PBE gives antifluorite K2ReBr6 (Fm-3m) (-1.2% biaxial strain in the (001) plane) (remark: not the ground state) an atomic volume of 33 Å³/atom. In experiments on unstrained K2ReBr6 (Fm-3m), the volume is 31.65 Å³/atom (diffraction). LDA gives CuIn intermetallic (Pm-3m) a density of states within about 0.2 eV of the Fermi energy of 0.386 states/eV per atom. PBE predicts that Ta2NbW2C5 (R-3m) (at 7.5 GPa) has a density of states within about 0.2 eV of the Fermi energy of 0.323 states/eV per atom. GFN1-xTB (tight binding) gives MoSi4C5 (P3m1) a density of states within about 0.2 eV of the Fermi energy of 0.260 states/eV per atom, a modulus of rigidity (Hill average) of 104.2 GPa, a Young's modulus (Voigt–Reuss–Hill average) of 260.1 GPa, an elastic stiffness constant C11 of 344.4 GPa, an elastic stiffness constant C12 of 110.8 GPa and an elastic stiffness constant C13 of 76.69 GPa. PBEsol gives cubic SrSnO3 (Pm-3m) a modulus of rigidity (Hill average) of 93.65 GPa, a Young's modulus (Voigt–Reuss–Hill average) of 234.1 GPa, an elastic stiffness constant C11 of 308.5 GPa, an elastic stiffness constant C12 of 79.81 GPa, an elastic stiffness constant C44 of 81.92 GPa and a Poisson's ratio νH in the Hill approximation of 0.250. PBE predicts that TiTaRu2 intermetallic (P4/mmm) has a density of states within about 0.2 eV of the Fermi energy of 0.769 states/eV per atom and a ⟨vF⟩ of 3.465 10⁵ m/s. r2SCAN gives the indium gallium aluminum antimonide InGaAlSb3 (P3m1) (remark: doubtful: it includes the strain energy of another functional's geometry) a ΔHf of -0.2 eV/atom. PBEsol gives Cr2VAs2I2 (C2/m) an atomic volume of 22 Å³/atom. LDA predicts that HfSi2N4 (I-42d) has an atomic volume of 10 Å³/atom. PBEsol predicts that the manganese cobalt fluoride MnCoF4 (Cmmm) (+1.6% uniaxial strain along [100]) has a theoretical band gap of 0.0 eV. PBEsol gives the barium hafnium tin oxide Ba3HfSn2O9 (Cmmm) (on the lattice of Ba3HfTi2O9) an average distance from each atom to its closest neighbor of 2.185 Å and an average distance from the Sn site to its 6 nearest neighbors of 2.021 Å. PBEsol0 gives ordered SnS1.25Se0.75 (Cm) (Cm order with 46% unlike pairs) a theoretical band gap of 2.1 eV. As measured, SnS1.25Se0.75 (alloy, P-3m1) has an optical gap of 1.71 eV (300 K, piezoreflectance). PBEsol gives the scandium aluminum nitride Sc6AlN7 (C2/m) a lowest zone-center optical phonon frequency (negative if imaginary) of 179.9 cm^-1. LDA predicts that the magnesium titanium tin oxide Mg2TiSn3O10 (Cm) (+1.5% biaxial strain in the (001) plane) has a maximum first-shell bond length around oxygen of 2.225 Å and an out-of-plane strain normal to (001) of -0.994 %. PET-OMAD-S (machine-learned potential) predicts that TlAlPAs (P3m1) has a modulus of rigidity (Hill average) of 28.37 GPa, a Young's modulus (Voigt–Reuss–Hill average) of 73.51 GPa, an elastic stiffness constant C11 of 99.95 GPa, an elastic stiffness constant C12 of 45.71 GPa, an elastic stiffness constant C13 of 31.09 GPa and an elastic stiffness constant C33 of 124.2 GPa. PET-OMAD-S (machine-learned potential) gives an atomically thin sheet of GeSe (-2% biaxial strain in its plane) an E_strain of 7.144 meV per atom and a mean in-plane 2D stress (positive = tensile) of -1.500 N/m. PBE+D4 gives the gold copper oxide AuCuO (Cmme) (at 3 GPa) (remark: doubtful: the gap is so narrow that the bands may be crossed or inverted) a theoretical band gap of 0.1 eV. MACE-MPA-0 (machine-learned potential) predicts that ordered Hf0.4Zr0.6O2 (I4/mmm) (+2.4% biaxial strain in the (001) plane) has an E_strain of 22.91 meV per atom and a mean in-plane stress σ∥ (positive = tensile) of 13.16 GPa. PBEsol gives the platinum palladium nickel silicide PtPd2NiSi4 (Pm) an atomic volume of 14 Å³/atom. PBE predicts that an atomically thin sheet of ordered InCl0.5Br0.5 (+1% biaxial strain in its plane) (remark: doubtful) has an electron affinity (EA) of 2.7 eV. PBEsol gives ordered HgS0.25Te0.75 (Pmm2) a bulk modulus B of 45 GPa. PET-MAD-S 1.6 (machine-learned potential) predicts that Nb4CS3 (P3m1) has an elastic stiffness constant C44 of 116.7 GPa, a Poisson's ratio νH in the Hill approximation of 0.286, a polycrystalline longitudinal sound velocity of 6.672 km s⁻¹, a S-wave velocity of the polycrystalline material of 3.655 km s⁻¹ and a Debye temperature from elastic wave velocities of 494.2 K. SevenNet-l3i5 (machine-learned potential) gives CuIn2Al3O8 (Cm) a ΔHf of -2.1 eV/atom. LAK predicts that ordered Ga1.5Al0.5O3 (R3) has a theoretical Eg^dir of 4.192 eV. When Ga1.5Al0.5O3 (alloy, monoclinic beta, C2/m) is measured, the band gap is 5.15 eV (film, XPS energy loss onset).